First-principles data

PET-OMAD-S (machine-learned potential) run on sinoite (Si2N2O), at 16 GPa finished: volume = 10.3 A^3/atom; vs experiment: Si2N2O (Cmc21) at ambient pressure: volume = 11.70 Å³/atom (diffraction)
MACE-MPA-0 (machine-learned potential) run on Al2 Hf1 Mg1 O6 (R32) finished: volume = 9.6 A^3/atom
GGA-PBEsol run on B2 RuAl (Pm-3m) finished: DOS near EF (about ±0.2 eV) = 0.773 states/eV per atom, average electron speed at the Fermi level = 5.696 10⁵ m/s, polarization-averaged intraband plasma energy = 7.861 eV, direction-averaged ρλ = 5.535 10⁻¹⁶ Ω m²
GGA-PBEsol run on As1 I1 Zn2 (R3m), +2% biaxial strain in the (0001) plane finished: volume = 27.5 A^3/atom
DFT-LDA run on ordered In0.75Ga0.25Se (P3m1), -2% uniaxial strain along [11-20] finished: hole eff. mass (directional harmonic avg.) = 0.102 m0
GFN1-xTB (tight binding) run on Al1 As4 B1 Ga2 (Pm) finished: volume = 20.3 A^3/atom
GGA-PBE run on Mo2 Si6 V1 (Fmmm) finished: volume = 13.4 A^3/atom
BLYP run on O6 Pb2 Sn1 Ti1 (P4/mmm) (remark: doubtful: it includes the strain energy of another functional's geometry) finished: formation energy = -1.77 eV atom⁻¹
PET-OMAD-S (machine-learned potential) run on Sn2GeSi3N8 (Pm) finished: wavenumber of the lowest-lying optical phonon at the Brillouin zone centre (negative if imaginary) = 82.99 cm^-1
r²SCAN run on Ti2CN (Cmmm) finished: DOS near EF (about ±0.4 eV) = 0.307 states/eV per atom
DFT-LDA run on Ni2TlAl (P4/mmm) finished: wavenumber of the lowest-lying optical phonon at the Brillouin zone centre (negative if imaginary) = -34.77 cm^-1
GGA-PBE run on Mg1 Ni1 O2 (C2/m) (remark: doubtful) finished: formation energy = -1.67 eV atom⁻¹
LAK run on Ag3 Au1 Sn4 (P2/m) (remark: doubtful: it includes the strain energy of another functional's geometry) finished: formation energy = 0.24 eV atom⁻¹
PET-OMat-S (machine-learned potential) run on WMoSi (P3m1) (remark: without LO-TO splitting) finished: ω_max(Γ) = 370 cm^-1
GGA-PBEsol run on Hf3TiN4 (P21/m), +2.4% biaxial strain in the (100) plane finished: a-axis length = 6.160 Å, lattice parameter b = 3.215 Å, cell parameter along the c axis = 9.086 Å, ρ = 11.80 g/cm3, mean nearest-neighbour distance = 2.209 Å, minimum first-shell distance around Ti = 2.178 Å
GGA-PBEsol run on O8 Si2 Sn1 Zr1 (Immm) finished: hole eff. mass (directional harmonic avg.) = 1.563 m0